Simulation summary

formula; space group; case; method; result; expt.
α-NaS; -; -; PBEsol; volume 21.9 Å³/atom; NaS (R-3m): volume 26.23 Å³/atom (diffraction)
NbSi; Fm-3m; -; PBEsol; formation energy -0.27 eV/atom; -
In5GaP5As; P3m1; -1% biaxial strain in the (11-20) plane; r2SCAN+SOC; volume 24.9 Å³/atom; -
YRu2GeSi; I4mm; (001)-plane biaxial strain: +3%; HSE12+SOC; volume 17.5 Å³/atom; -